DFT (PBE) predicts that Pb4S2SeTe in Pm, monoclinic has a harmonic mean of the directional hole effective masses of 0.209 m₀.

DFT (LDA) gives Pb2TiVS6 in Pmm2 a ρ_calc of 5.530 g/cm^3, an average distance from each atom to its closest neighbor of 2.341 Å, an a-axis length of 4.621 Å, a b of 9.171 Å, a unit cell dimension c of 4.999 Å and a ⟨dNN⟩ (S site, 2-fold coordination) of 2.415 Å.

MACE-MPA-0 (machine-learned potential) gives Li6CdO4 in P42/nmc a modulus of rigidity (Hill average) of 42.02 GPa, a Young's modulus (Voigt–Reuss–Hill average) of 107.5 GPa, an elastic constant C11 of 132.9 GPa, an elastic constant C12 of 73.39 GPa, an elastic constant C13 of 38.89 GPa and an elastic constant C33 of 160.2 GPa.

MACE-MPA-0 (machine-learned potential) gives BaPbTi2O6 in Amm2, orthorhombic (under uniaxial strain of +0.8% in the [001] direction) an E(ε) − E(0) of 0.279 meV/atom and a longitudinal stress in uniaxial tension (+) or compression (−) of 0.835 GPa.

HSE06@PBE predicts that a 2D sheet of Ge2PBr has a calculated direct band gap of 1.818 eV.

DFT (LDA) gives LiCaGa2 in F-43m, cubic a density of states within about 0.2 eV of the Fermi energy of 0.486 states/eV per atom and a mean Fermi speed of 5.665 10⁵ m/s.

MACE-MPA-0+D3(BJ) (machine-learned potential) predicts that Sc2InAlO6 in P-6m2, hexagonal has a formation energy of -3.03 eV per atom.

DFT (LDA) gives Sr2HfRuO6 in P4/mbm, tetragonal (-2% (001) biaxial strain) a mean atomic volume of 11.9 A^3/atom.

PBE+U predicts that MgNiF4 in Cmmm has a mean atomic volume of 11.7 A^3/atom.

BLYP gives a sheet of YSb3Te6 (remark: doubtful: it includes the strain energy of another functional's geometry) a formation energy of -0.40 eV per atom.

DFT (PBE) predicts that SrCaSn2O6 in P4/mmm, tetragonal has a me* of 0.20 m₀.

DFT (r2SCAN) gives ZrTi3O8 in P2/m, monoclinic (-3% (010) biaxial strain) an E(ε) − E(0) of 24.52 meV/atom and an average in-plane stress (tensile positive) of -12.30 GPa.

revPBE predicts that rhombohedral FeF3 (remark: not the ground state; doubtful) has a harmonic mean of the directional hole effective masses of 1.330 m₀.

Experiment gives TiSe (P63/mmc) a volume of 17.06 Å³/atom (diffraction). DFT (PBEsol) gives TiSe in P63/mmc, hexagonal a mean atomic volume of 16.5 A^3/atom.

Experiment gives unstrained LiIO3 (P63) a highest zone-centre phonon of 848 cm⁻¹ (single crystal, E1 polar mode, Raman). DFT (PBE) predicts that LiIO3 in P63 (+2% biaxial strain in the (0001) plane) (remark: without LO-TO splitting) has a highest Γ-point phonon frequency of 765 1/cm.

DFT (PBEsol) predicts that a 2D sheet of Mo2ReS3Se3 (remark: doubtful) has a WF of 4.06 eV.

DFT (PBEsol) predicts that BaSrHfSnO6 in P42/mmc, tetragonal (-1.5% (001) biaxial strain) has a me* of 0.36 m₀.

MACE-MPA-0 (machine-learned potential) gives Zn2SnSiO6 in R3, rhombohedral (remark: without LO-TO splitting) a highest Γ-point phonon frequency of 659 1/cm.

DFT (PBE) predicts that Sn2Si3Ge5 in R3m, rhombohedral (uniaxial [0001] strain of +1.5%, laterally clamped) has an average distance from each atom to its closest neighbor of 2.492 Å, a shortest center-to-vertex distance in the Sn coordination polyhedron of 2.610 Å and a largest Sn–ligand distance in the first coordination shell of 2.711 Å.

optB88-vdW gives Cd4SSeTe2 in Pm (+2.4% biaxial strain in the (001) plane, other dimensions held) an E(ε) − E(0) of 10.25 meV/atom and an average in-plane stress (tensile positive) of 2.028 GPa.

PBE+D3(BJ) predicts that GaSb3Se2Te4 in Cm, monoclinic (remark: doubtful: the cells may differ in a second way, such as a distortion that only some of them made, so their differences needn't come from the stated change) has a formation energy of -0.18 eV per atom.

SevenNet-0+D3(BJ) (machine-learned potential) predicts that Ti2N2ClBr in Pmm2, orthorhombic has a mean atomic volume of 17.1 A^3/atom.

PET-OMat-S (machine-learned potential) predicts that PdIrSi in P-62m, hexagonal has a lowest q = 0 optical phonon frequency ν_opt (minus sign if imaginary) of 52.03 1/cm.

DFT (LDA) gives In4AsN3 in P-43m, cubic (under uniaxial strain of +1.5% in the [001] direction) an E(ε) − E(0) of 0.874 meV/atom and a longitudinal stress in uniaxial tension (+) or compression (−) of 1.114 GPa.

HSE06@PBE predicts that diopside (CaMgSi2O6) in C2/c, monoclinic has a calculated energy gap of 7.25 eV.

optB88-vdW predicts that PtGa4 in Ccce, orthorhombic has a density of states within about 0.2 eV of the Fermi energy of 0.356 states/eV per atom.

r2SCAN+D4 gives GaAl2BN4 in P-6m2 (at 4 GPa) a calculated energy gap of 2.33 eV.

DFT (r2SCAN) predicts that Ba3Os2MnO9 in P3m1, trigonal has a largest on-site spin moment of 4.430 μ_B.

DFT (PBE) predicts that CrCl2 in Pnn2, orthorhombic (-2.4% (001) biaxial strain) has a calculated energy gap of 0.61 eV.

r2SCAN+D3(BJ) gives Sn3SiS4Se4 in P-3m1 a calculated direct band gap of 1.038 eV.

MACE-MPA-0 (machine-learned potential) predicts that Mg2Co3Pt3C2 in P-4m2, tetragonal (remark: without LO-TO splitting) has a highest Γ-point phonon frequency of 577 1/cm.

WC gives BaK2S2 in P-3m1, trigonal (under uniaxial strain of -0.5% in the [11-20] direction) (remark: doubtful) a harmonic mean of the directional hole effective masses of 2.518 m₀.